Computed values

BaSr3SbBr5 in Imm2, -2.4% biaxial strain in the (010) plane
functional: PET-OMat-S (machine-learned potential)
ΔE vs. the undeformed cell: 6.788 meV atom⁻¹
average in-plane stress (tensile positive): -1.213 GPa

orthorhombic SrSiN2 in Cmce
functional: MACE-MPA-0 (machine-learned potential)
formation energy: -1.24 eV atom⁻¹

InGaZnO4 in R3m, +0.5% biaxial strain in the (10-10) plane
functional: optB88-vdW
computed smallest direct gap: 1.270 eV
experiment: unstrained InGaZnO4 (R-3m): band gap = 3.27 eV (powder, optical gap)

MgS in P42/mnm, +1% biaxial strain in the (110) plane
functional: PBEsol
computed smallest direct gap: 3.224 eV

CuAu-ordered CuGaS2 in P-4m2
functional: B3PW91
volume: 19.0 Å³/atom
experiment: CuGaS2 (I-42d): volume = 18.72 Å³/atom (diffraction)

RuPdP in F-43m
functional: LDA
volume: 13.9 Å³/atom

Cd5Se3Te2 in R3m, +1.5% uniaxial strain along [0001], other dimensions held
functional: bond-order (force field)
ΔE vs. the undeformed cell: 1.626 meV atom⁻¹
longitudinal stress in uniaxial tension (+) or compression (−): 1.100 GPa

rhombohedral V2SbS in R3m
functional: BLYP
D(E) averaged from about 0.2 eV below to about 0.2 eV above EF: 1.185 states/eV per atom
mean carrier speed at the Fermi energy: 2.325 10⁵ m/s

cubic TiTaMnNi intermetallic in F-43m
functional: HSE06
remark: doubtful: a missing or small moment may come from starting with too little spin, or none
formation energy: 0.16 eV atom⁻¹

L12 TiPd3 in Pm-3m, +1% biaxial strain in the (001) plane
functional: r2SCAN
D(E) averaged from about 0.2 eV below to about 0.2 eV above EF: 0.520 states/eV per atom
mean carrier speed at the Fermi energy: 2.235 10⁵ m/s
ΔE vs. the undeformed cell: 2.338 meV atom⁻¹
average in-plane stress (tensile positive): 2.519 GPa

cubic calcium hexafluoroplumbate (CaPbF6) in Fm-3m, at 4 GPa
functional: PBEsol
static dielectric constant ε0: 5.9

orthorhombic rubidium scandium chloride (RbSc2Cl7) in Cmmm, +3% biaxial strain parallel to (001)
functional: DD-PBE0
computed band gap: 5.03 eV

tetragonal lanthanum ruthenium silver carbide (La2RuAgC) in P4/mmm
functional: r2SCAN
unit-cell parameter a: 5.355 Å
c-axis lattice parameter: 3.902 Å
ρ: 7.401 g/cm^3
average nearest-neighbor distance: 2.514 Å

trigonal Cd3Mg3S2Se4 in P3m1
functional: PET-OMat-S (machine-learned potential)
min. optical phonon freq. at Γ (imag. as negative): 24.79 cm-1

tetragonal strontium copper oxide (SrCu2O2) in I4_1/amd
functional: r²SCAN+D4
static dielectric constant ε0: 13.3

ilmenite cadmium metastannate, ε_[11-20] = +1.5%, uniaxial
functional: OFR2
ΔE vs. the undeformed cell: 1.511 meV atom⁻¹
longitudinal stress in uniaxial tension (+) or compression (−): 2.569 GPa

monoclinic La3AsP in C2/m
functional: r2SCAN
ρ: 5.223 g/cm^3
average nearest-neighbor distance: 2.955 Å
unit-cell parameter a: 22.15 Å
b lattice parameter: 4.287 Å
c-axis lattice parameter: 7.426 Å
cell angle beta (conventional cell): 109.5 deg

rhombohedral NbSe2H in R3m
functional: HSE06+D3(BJ)
computed band gap: 1.67 eV

cubic CuGaAl intermetallic in F-43m
functional: TPSS
formation energy: -0.10 eV atom⁻¹

trigonal magnesium cadmium zinc oxide (MgCdZnO3) in P3m1
functional: WC
volume: 13.2 Å³/atom

SrIr2In2 in I4/mmm
functional: LDA
formation energy: -0.33 eV atom⁻¹

Be2Zn3S4Se in I-4m2
functional: PBE0
C33: 124.9 GPa
C44: 56.04 GPa
ν (Hill average): 0.273
polycrystalline P-wave velocity: 6.006 km s⁻¹
shear sound speed (polycrystalline): 3.359 km s⁻¹
Debye temperature ΘD from the average sound velocity: 423.7 K

orthorhombic Al6P5As in C222
functional: PET-MAD-S 1.6 (machine-learned potential)
min. optical phonon freq. at Γ (imag. as negative): 118.2 cm-1
lattice thermal conductivity at room temperature, averaged over x, y and z: 51.38 W/(m K)
Tr(κL)/3 at room temperature with zero isotopic mass variance: 51.38 W/(m K)

In5GaP4As2 in P3m1
functional: r2SCAN
min. optical phonon freq. at Γ (imag. as negative): 32.49 cm-1
lattice thermal conductivity at room temperature, averaged over x, y and z: 20.91 W/(m K)
κ_lat ⊥ c at room temperature: 22.85 W/(m K)
Tr(κL)/3 at room temperature with zero isotopic mass variance: 21.00 W/(m K)

triclinic V5Pt intermetallic in P-1
functional: PBEsol
volume: 13.2 Å³/atom

tetragonal MoVFeAl intermetallic in P4mm
functional: SevenNet-0 (machine-learned potential)
bulk modulus B: 150 GPa

orthorhombic Zr3Pd2PtZn3In3 in Imm2
functional: PBEsol
volume: 17.4 Å³/atom

kotulskite (palladium monotelluride), +0.5% biaxial strain parallel to (0001)
functional: rev-vdW-DF2
volume: 22.5 Å³/atom
experiment: unstrained PdTe (P63/mmc): volume = 21.17 Å³/atom (diffraction)

tetragonal scandium selenide (Sc2Se) in I4/mmm
functional: r2SCAN
volume: 19.4 Å³/atom

trigonal lithium sodium mercury fluoride (LiNaHgF6) in P312
functional: SOGGA
formation energy: -1.67 eV atom⁻¹

trigonal Hf3NbCN3 in P3m1
functional: PBEsol
electrical resistivity at 300 K: 38.8 uOhm cm

cubic MnAu2Ga intermetallic in Fm-3m
functional: HISS
remark: without LO-TO splitting
ω_max(Γ): 175 cm-1